Calculated properties

FeGa$_2$Mn [P4/mmm, no. 123] was studied in DFT-r2SCAN, where its energy of formation equals -0.16 eV per atom.

CdSbP [I212121] was studied in DFT-r2SCAN, where its energy of formation equals -0.08 eV per atom.

Within DFT-r2SCAN, MnTi$_3$ [Immm, no. 71] is found to have an energy of formation of -0.06 eV per atom.

Within DFT-r2SCAN, Hf2NiAs [P21/m] is found to have an energy of formation of -0.86 eV per atom.

BeTe$_4$Zn$_3$ [P$\bar{4}$3m, no. 215] was studied in DFT-r2SCAN, where its energy of formation equals -0.53 eV per atom.

Within DFT-r2SCAN, ordered Hf$_{0.8}$Ti$_{0.2}$C [R$\bar{3}$m, no. 166] is found to have an energy of formation of -1.04 eV per atom.

CuPt-ordered Ga2AsP [R3m] was studied in DFT-r2SCAN, where its energy of formation equals -0.48 eV per atom.

CSTi$_3$ [Cmcm, no. 63] was studied in DFT-r2SCAN, where its energy of formation equals -1.17 eV per atom.

CuIP$_4$Se$_4$ [Cmce, no. 64] was studied in r2SCAN+rVV10, where its energy of formation equals -0.16 eV per atom.

O$_6$VY$_3$ [R$\bar{3}$, no. 148] was studied in r2SCAN+U, where its energy of formation equals -3.60 eV per atom.

μ-Fe$_7$Ta$_6$ was studied in DFT-r2SCAN, where its energy of formation equals -0.09 eV per atom.

SrV3O8 [Cm] was studied in DFT-r2SCAN, where its energy of formation equals -2.69 eV per atom.

BaMn$_2$O$_4$ [Pbcm, no. 57] was studied in r2SCAN+U, where its energy of formation equals -2.33 eV per atom.

YRu3B2 [P6/mmm] was studied in DFT-r2SCAN, where its energy of formation equals -0.51 eV per atom.

Within DFT-r2SCAN, B2 AlRh [Pm$\bar{3}$m, no. 221] is found to have an energy of formation of -1.17 eV per atom. Experiment gives it a formation enthalpy of -212.7 kJ/mol (powder, direct synthesis calorimetry).

GeNTi$_2$ [P6$_3$/mmc, no. 194] was studied in DFT-r2SCAN, where its energy of formation equals -1.28 eV per atom.

Co$_8$GaHf$_3$ [R3m, no. 160] was studied in DFT-r2SCAN, where its energy of formation equals -0.26 eV per atom.

Within DFT-r2SCAN, Li$_2$O$_7$W$_2$ [P$\bar{1}$, no. 2] is found to have an energy of formation of -2.39 eV per atom.

Within DFT-r2SCAN, HgZnO2 [R-3m] is found to have an energy of formation of -0.96 eV per atom.

Within DFT-r2SCAN, ε-Al$_8$Fe$_5$ is found to have an energy of formation of -0.21 eV per atom.

Within r2SCAN+rVV10, H$_6$MgSr$_2$ [P$\bar{3}$m1, no. 164] is found to have an energy of formation of -0.57 eV per atom.

Within DFT-r2SCAN, B$_2$Mn$_6$Si [Immm, no. 71] is found to have an energy of formation of -0.24 eV per atom.

Within DFT-r2SCAN, Co$_8$Fe$_4$GaSi$_3$ [R$\bar{3}$m, no. 166] is found to have an energy of formation of -0.39 eV per atom.

Co$_2$CuGe$_2$ [P3m1, no. 156] was studied in DFT-r2SCAN, where its energy of formation equals 0.03 eV per atom.